Compound; Space group; System; Theory; Calculated band gap [eV]; expt.
ordered Ga0.5Al0.5Sb; R3m; -; GW (G0W0@PBE); 0.95; -
Ga3PAs2; P3m1; -; GGA-PBEsol; 0.76; -
θ-Al2O3; -; +4.5% axial strain along [010] at fixed cross-section; PBE0@PBE; 6.59; unstrained Al2O3 (θ, C2/m): band gap 7.4 eV
In2AlN3; I-4m2; -; PBEsol0; 2.05; -
Ti3SiO8; C2/m; -; GFN1-xTB (tight binding); 1.48; -
KSc3VP4; P-43m; (001) plane strained biaxially by -2.4%; GGA-PBEsol; 0.00; -
Ba2Ni2OS2F2; I4/mmm; -; RPBE; 0.00; -
InBN2; Pmn2_1; -; PBE0@PBE; 2.88; -
α-LiGaO2; -; -1.5% axial strain along [0001] at fixed cross-section; GGA-PBEsol; 4.01; unstrained LiGaO2 (orthorhombic, Pna21): band gap 5.6 eV
ordered Sr0.5Ca0.5F2; R-3m; -; B3LYP; 9.38; -
ordered In1.5Ga0.5O3; R3; (0001) plane strained biaxially by -1.6%; HSE06 hybrid DFT; 3.21; -
α-CdP2; -; -; HSE06@PBE; 2.06; CdP2 (P43212): band gap 2.02 eV (single crystal, 293 K)
Ag3Cl2Br; P-6m2; -; revPBE+D3(BJ); 0.75; -
PdCo2Pt3Ni2; P4mm; -; RPBE; 0.00; -
LaGe2SbTe5; P3m1; in the unit cell of YGe2SbTe5; HSEsol; 0.82; -
SnSSe; -; atomically thin sheet, biaxial in-plane strain ε = +1.2%; GGA-PBE; 1.05; -